1. Ga3BN4 (space group Cm): HSE06 (remark: without LO-TO splitting) maximum zone-center phonon frequency (no LO-TO splitting) 843 1/cm
2. Na₄CaFe₃(PO₄)₄ (space group P2/m, No. 10): r2SCAN+U (remark: without LO-TO splitting) maximum zone-center phonon frequency (no LO-TO splitting) 1155 1/cm
3. hafnium titanium oxide HfTiO₄ (space group P2₁/c, No. 14): r2SCAN (remark: without LO-TO splitting) maximum zone-center phonon frequency (no LO-TO splitting) 849 1/cm
4. potassium scandium titanium oxide KScTi₂O₆ (space group R3̄, No. 148): PBE0 (remark: without LO-TO splitting) maximum zone-center phonon frequency (no LO-TO splitting) 709 1/cm
5. Si₂(CN₂)N₂ (space group Aea2, No. 41): r2SCAN (remark: without LO-TO splitting) maximum zone-center phonon frequency (no LO-TO splitting) 2334 1/cm
6. zinc titanium tungsten oxide ZnTiWO₆ (space group P3, No. 143): HSE06 (remark: without LO-TO splitting) maximum zone-center phonon frequency (no LO-TO splitting) 859 1/cm
7. barium lead titanium oxide BaPbTi₂O₆ (space group I4mm, No. 107): r2SCANh (remark: without LO-TO splitting) maximum zone-center phonon frequency (no LO-TO splitting) 826 1/cm
8. Ca₄CrRhV₂O₁₂ (space group P1̄, No. 2): r2SCAN+U (remark: without LO-TO splitting) maximum zone-center phonon frequency (no LO-TO splitting) 765 1/cm
9. In₄Ge₄Si₄AsP₃ (space group Cm, No. 8): r2SCAN+rVV10 (remark: without LO-TO splitting) maximum zone-center phonon frequency (no LO-TO splitting) 456 1/cm
10. rhombohedral BiAlO3 (space group R3c): r2SCAN (remark: without LO-TO splitting) maximum zone-center phonon frequency (no LO-TO splitting) 743 1/cm
11. scandium aluminum fluoride ScAlF₆ (space group R3̄, No. 148): r2SCAN (remark: without LO-TO splitting) maximum zone-center phonon frequency (no LO-TO splitting) 667 1/cm
12. strontium protactinium phosphide Sr₂PaP₃ (space group C2/m, No. 12): r2SCAN+rVV10 (remark: without LO-TO splitting) maximum zone-center phonon frequency (no LO-TO splitting) 313 1/cm
13. cadmium zinc telluride CdZn₃Te₄ (space group P4̄3m, No. 215): HSEsol (remark: without LO-TO splitting) maximum zone-center phonon frequency (no LO-TO splitting) 179 1/cm
14. Hg2Zn3S5 (space group C2): r2SCANh (remark: without LO-TO splitting) maximum zone-center phonon frequency (no LO-TO splitting) 322 1/cm
15. cesium protactinium iodide CsPaI₆ (space group R3̄m, No. 166): r2SCAN+rVV10 (remark: without LO-TO splitting) maximum zone-center phonon frequency (no LO-TO splitting) 169 1/cm
16. calcium gold oxide CaAu₂O₄ (space group I4₁/a, No. 88): B3LYP (remark: without LO-TO splitting) maximum zone-center phonon frequency (no LO-TO splitting) 632 1/cm
17. Ca₂Y₂Sc₂ZrTiO₁₂ (space group Pc, No. 7): r2SCAN (remark: without LO-TO splitting) maximum zone-center phonon frequency (no LO-TO splitting) 742 1/cm
18. HgTi3O7 (space group Cc): HSE06 (remark: without LO-TO splitting) maximum zone-center phonon frequency (no LO-TO splitting) 883 1/cm
19. lithium lutetium fluoride LiLuF₄ (space group P4̄2c, No. 112): r2SCAN (remark: without LO-TO splitting) maximum zone-center phonon frequency (no LO-TO splitting) 509 1/cm
20. lanthanum aluminum nitride LaAl₂N₃ (space group Cmc2₁, No. 36): r2SCAN (remark: without LO-TO splitting) maximum zone-center phonon frequency (no LO-TO splitting) 761 1/cm
21. Sr₂HfSi₂O₈ (space group R3̄m, No. 166): r2SCAN+rVV10 (remark: without LO-TO splitting) maximum zone-center phonon frequency (no LO-TO splitting) 1140 1/cm
22. copper cobalt indium selenide CuCo₄InSe₈ (space group F4̄3m, No. 216): r2SCAN (remark: without LO-TO splitting) maximum zone-center phonon frequency (no LO-TO splitting) 293 1/cm
23. CdSiP₂ (space group Pna2₁, No. 33): HSEsol (remark: without LO-TO splitting) maximum zone-center phonon frequency (no LO-TO splitting) 511 1/cm
24. rubidium gadolinium hafnium oxide RbGdHf₂O₆ (space group Cmc2₁, No. 36): r2SCAN (remark: without LO-TO splitting) maximum zone-center phonon frequency (no LO-TO splitting) 796 1/cm
25. Ba3Tm4O9 (space group R32): HSE06 (remark: without LO-TO splitting) maximum zone-center phonon frequency (no LO-TO splitting) 688 1/cm
26. lead rhenium oxide PbRe₂O₈ (space group P3̄, No. 147): r2SCAN (remark: without LO-TO splitting) maximum zone-center phonon frequency (no LO-TO splitting) 1010 1/cm
27. zinc-blende GaAs (space group F-43m): HSEsol (remark: without LO-TO splitting) maximum zone-center phonon frequency (no LO-TO splitting) 275 1/cm; vs expt.: highest zone-centre phonon = 269.1 cm⁻¹ (polycrystal, 295 K, micro-Raman)
28. bismuth oxide Bi₂O₃ (space group Pnma, No. 62): r2SCANh (remark: without LO-TO splitting) maximum zone-center phonon frequency (no LO-TO splitting) 586 1/cm
29. lanthanum scandium aluminum oxide La₃ScAl₂O₉ (space group P3̄c1, No. 165): r2SCAN (remark: without LO-TO splitting) maximum zone-center phonon frequency (no LO-TO splitting) 758 1/cm
30. lead tungsten oxide Pb₃W₂O₉ (space group C2, No. 5): r2SCANh (remark: without LO-TO splitting) maximum zone-center phonon frequency (no LO-TO splitting) 922 1/cm
31. Sr₈Zr₃TiGe₄O₂₄ (space group Pm3̄m, No. 221): PBE0 (remark: without LO-TO splitting) maximum zone-center phonon frequency (no LO-TO splitting) 866 1/cm
32. strontium titanium oxide Sr₂Ti₅O₁₂ (space group Amm2, No. 38): r2SCAN (remark: without LO-TO splitting) maximum zone-center phonon frequency (no LO-TO splitting) 756 1/cm